Computed values

| formula | symmetry | case | lab value | functional | remark | result |
|---|---|---|---|---|---|---|
| Ba2AlO3Br | P4/nmm | - | - | MS1 | - | calculated electronic band gap 3.54 eV |
| YIr3Si2 | P6/mmm | - | - | DFT-r2SCAN | - | theoretical density 12.39 g/cm3; average distance from each atom to its closest neighbor 2.554 Å; cell parameter a 5.526 Å; c 3.657 Å; Ir-site bond length averaged over the 4 nearest neighbours 2.427 Å |
| Ti3Fe4 | I4/mmm, no. 139 | - | - | MACE-MPA-0 (machine-learned potential) | - | mean atomic volume 13.6 Å³ per atom |
| Cs2PbF2Br2Cl2 | Fmmm | - | - | DFT-r2SCAN | - | mean atomic volume 31.7 Å³ per atom |
| ScMnGe | P-62m, no. 189 | - | - | DFT-PBEsol | - | mean atomic volume 15.7 Å³ per atom |
| W2V2STe7 | P3m1, no. 156 | - | - | r2SCAN+rVV10 | - | formation energy -0.31 eV per atom |
| ZrTeSe4 | C2/m, no. 12 | +3% (100) biaxial strain | - | r2SCAN+rVV10 | - | strain energy Es 16.89 meV atom⁻¹; average in-plane stress (σxx + σyy)/2 (tensile > 0) 3.226 GPa |
| Hf5Hg4Al | P4/mmm, no. 123 | - | - | DFT-PBEsol | - | calculated electronic band gap 0.00 eV |
| Zr2PtSiGe | I4/m, no. 87 | - | - | DFT-PBEsol | without LO-TO splitting | highest-frequency Γ mode without LO–TO splitting 389 cm-1 |
| Nb3CrAl2Si2 | P3m1 | - | - | DFT (LDA) | doubtful: it includes the strain energy of another functional's geometry | formation energy -0.04 eV per atom |
| Mn4Co8SnPb3 | Pm-3m, no. 221 | - | - | DFT-PBEsol | - | mean atomic volume 13.4 Å³ per atom |
| CeCoSi | P4/nmm, no. 129 | - | band gap 0 eV (a metal, no gap) | r2SCAN+rVV10 | - | calculated electronic band gap 0.00 eV |
| Rb3SF | Pm-3m, no. 221 | - | - | MS2 | - | mean atomic volume 30.0 Å³ per atom |
| Ag2MnGaSe4 | Ama2, no. 40 | - | - | DFT-r2SCAN | - | density of electronic states g(E) within roughly 0.4 eV on either side of the Fermi level 0.385 states/eV per atom; spin polarization near the Fermi level 38.84 %; maximum site-projected spin moment 4.233 μB |
| Cs2SrCdSb2 | P-4m2, no. 115 | - | - | DFT-HSE06 | - | calculated smallest direct gap 1.243 eV; hole conductivity effective mass (directional harmonic mean) 0.648 mₑ |
| C18H10F2N2O4 | P21/c, no. 14 | - | - | r2SCAN+D3(BJ) | - | lowest optical phonon frequency at Γ (imaginary shown as negative) 25.00 cm-1 |
| FePtP6 | C2/m | - | - | PET-OMat-S (machine-learned potential) | - | bulk elastic modulus 144 GPa |
| SrCaIrRh3 | R3m, no. 160 | - | - | PET-MAD-S 1.6 (machine-learned potential) | - | lowest optical phonon frequency at Γ (imaginary shown as negative) 65.16 cm-1 |
| RaMnTeO6 | P312, no. 149 | at 6 GPa | - | DFT-HSE06 | - | calculated electronic band gap 3.96 eV |
| Ca8Zn6CdIn | Cmmm, no. 65 | - | - | DFT-r2SCAN | - | theoretical density 3.841 g/cm3; average distance from each atom to its closest neighbor 3.192 Å |
| HfRh4Cu2Si | P4/mmm, no. 123 | - | - | MACE-MPA-0 (machine-learned potential) | - | mean atomic volume 14.0 Å³ per atom |
| NaFe2Sb2 | I4/mmm, no. 139 | ε_[100] = +0.8%, uniaxial | - | DFT-PBEsol | - | mean atomic volume 20.5 Å³ per atom |
| InPbTeF | P4/nmm, no. 129 | - | - | DFT-PBEsol | - | density of electronic states g(E) within roughly 0.2 eV on either side of the Fermi level 0.441 states/eV per atom |
| Ga5Al2As4P3 | R3m, no. 160 | - | - | DFT-HSE06 | - | calculated smallest direct gap 1.975 eV |